At the LDA level, rhombohedral MgZnO2 (R3m, rhombohedral) shows a volume per atom of 11.6 Å³ per atom.
According to GGA-PBEsol, tetragonal HfVCSi (P4/mmm, tetragonal) has a theoretical density of 8.107 g/cm3, a mean distance to the closest neighbouring atom of 2.300 Å, a lattice constant a of 3.464 Å, a lattice constant c of 4.600 Å and a mean bond length between the V site and its 6 nearest neighbours of 2.400 Å.
According to r²SCAN, trigonal Ta2VWC2 (P3m1, trigonal) has a compression modulus of 272 GPa.
At the r²SCAN level, W3Re2 (R-3m) shows an enthalpy of formation of 0.05 eV per atom.
According to GGA-PBE, trigonal In2ScN3 (P-3m1, trigonal) has an orientationally averaged effective hole mass (harmonic average) of 0.420 m₀, a G_Hill of 100.1 GPa, a Young's modulus (Voigt–Reuss–Hill average) of 251.8 GPa, an elastic stiffness c11 of 338.1 GPa and an elastic stiffness c12 of 102.2 GPa.
According to PET-OMAD-S (machine-learned potential), pyrite-type nickel diarsenide has a compression modulus of 122 GPa.
According to r²SCAN, hexagonal VTaC2 (P-6m2, hexagonal) has a volume per atom of 11.9 Å³ per atom.
According to HSE06@PBE, tetragonal Al2PAs (P-4m2, tetragonal) (+2% biaxial strain in the (001) plane, other dimensions held) has a computed minimum direct energy gap of 2.101 eV.
According to Stillinger-Weber (force field), zinc blende ZnS (F-43m, cubic) (-1% biaxial strain in the (001) plane) has an elastic strain energy of 1.163 meV/atom and a mean in-plane stress (negative in compression) of -0.985 GPa.
In the lab, Ir (Fm-3m) shows a Poisson's ratio of 0.26, a longitudinal speed of sound of 5380 m/s, or 5.38 km/s (fcc, 293 K), a transverse speed of sound of 3.14 km/s (cubic, 0 K) and a Debye temperature of 425 K (fcc, 0 K). At the GGA-PBE level, fcc Ir (Fm-3m) shows a highest Gamma-point phonon wavenumber of the calculated cell of 182.0 cm-1, a VRH Poisson's ratio of 0.240, a v_L (polycrystal) of 5.418 km s⁻¹, a transverse sound velocity v_t of the polycrystalline aggregate of 3.168 km s⁻¹ and a θ_D from the mean sound velocity of 428.8 K.
Experiment gives Mg3As2 (P-3m1) a = 4.264, c = 6.738 Å (La2O3 type). Experiment gives Mg3As2 (phase not stated) a density of 3.148 g/cm³ (298 K). According to GGA-PBEsol, trigonal magnesium arsenide has a theoretical density of 3.520 g/cm3, a mean distance to the closest neighbouring atom of 2.665 Å, a lattice constant a of 4.261 Å, a lattice constant c of 6.684 Å and a mean bond length between the As site and its 7 nearest neighbours of 2.753 Å.
At the LDA level, hexagonal TiMoSiC (P6_3mc, hexagonal) (remark: doubtful: it includes the strain energy of another functional's geometry) shows an enthalpy of formation of -0.65 eV per atom.